calcium dioxide (Cmcm, orthorhombic) / LDA+SOC / lowest zone-center optical phonon frequency (negative if imaginary) -37.19 cm-1
Sn2Pb3MgS6 (P3m1, trigonal) / PET-OMAD-S (machine-learned potential) / formation energy per atom -0.65 eV per atom
Ge3Si7 (Imm2, orthorhombic), +1% uniaxial strain along [010] / HSE06 hybrid DFT / computed band gap Eg 0.94 eV; vs experimental value: Si0.70Ge0.30 (alloy, amorphous): optical gap = 1.5 eV (film, hydrogenated amorphous alloy)
zinc metatitanate (Cmc2_1, orthorhombic) / r2SCAN meta-GGA / hole effective mass mh* harmonically averaged over directions 1.828 m_0
ScFrSe2 (R-3m, rhombohedral) / r2SCAN meta-GGA / static dielectric constant 14.8
In2VNb5 (I4/mmm, tetragonal) / LDA (VWN) / computed band gap Eg 0.00 eV
Rb2Zn2AsSb (P-6m2), on the lattice of K2Zn2AsSb / r2SCAN meta-GGA / average nearest-neighbor distance ⟨dNN⟩ 2.876 Å / average Rb-site bond length (12 nearest neighbors) 3.625 Å
rock-salt PbSe (Fm-3m), -2.4% uniaxial strain along [111] / B3LYP / computed band gap Eg 1.24 eV; vs experimental value: unstrained PbSe (rocksalt, Fm-3m): band gap = 0.26 eV (direct)
Al3GaN4 (Amm2, orthorhombic), -0.5% biaxial strain in the (001) plane / WC / computed minimum direct energy gap 3.245 eV; vs experimental value: Al3GaN4 (alloy, P63mc): band gap = 5.2 eV (film, doped, 295 K, photoluminescence)
Be3HgS2Se2 (Pmm2, orthorhombic), +0.8% biaxial strain in the (001) plane / LAK / E(ε) − E(0) 0.855 meV/atom / mean in-plane stress (negative in compression) 0.935 GPa
AlIrMnTa (F-43m, cubic), +0.75% uniaxial strain along [111] / HSE06 hybrid DFT / volume per atom 14.0 Å3/atom
In5NP2As2 (R3m), -1.6% biaxial strain in the (0001) plane / r2SCAN meta-GGA / lowest zone-center optical phonon frequency (negative if imaginary) 32.42 cm-1
ZnKAs (P6_3/mmc, hexagonal) / GAM / computed minimum direct energy gap 0.182 eV
Al3InP3As (Amm2, orthorhombic), at 2 GPa / GFN1-xTB (tight binding) / volume per atom 22.0 Å3/atom
ZnNa2GeSeS3 (Cm, monoclinic) / MS-B86bl / effective mass of electrons 0.29 m_0
Zr2TiS2Se4 (P3m1) / r2SCAN+D3(BJ) / volume per atom 23.4 Å3/atom
tetragonal zircon bismuth vanadium tetraoxide (I4_1/amd, tetragonal), +0.8% uniaxial strain along [100] / MACE-MPA-0 (machine-learned potential) / lowest zone-center optical phonon frequency (negative if imaginary) 66.89 cm-1
NaRb2TlBr6 (R-3) / DFT-LDA (remark: doubtful: it includes the strain energy of another functional's geometry) / formation energy per atom -1.47 eV per atom
Ga2PN (P4/mmm, tetragonal) / r2SCAN meta-GGA / volume per atom 13.3 Å3/atom
ThNa2As2 (P-3m1, trigonal), +2.4% biaxial strain in the (11-20) plane / PET-OMat-S (machine-learned potential) / lowest zone-center optical phonon frequency (negative if imaginary) 89.28 cm-1
W2Nb3C5 (P-6m2) / DFT (PBEsol) / formation energy per atom -0.22 eV per atom
CuK4CsO2Se (P4/mmm, tetragonal) / DFT (PBEsol) (remark: doubtful) / direction-averaged optical dielectric constant 3.478 / directionally averaged long-wavelength refractive index 1.865
TiWSiGe3 (C2, monoclinic) / r2SCAN meta-GGA / near-Fermi-level density of states (DOS, window half-width ≈ 0.4 eV) 0.360 states/eV per atom
La4PAsSb2 (P2/m, monoclinic), +0.5% uniaxial strain along [001] / HSE06 hybrid DFT / computed band gap Eg 0.00 eV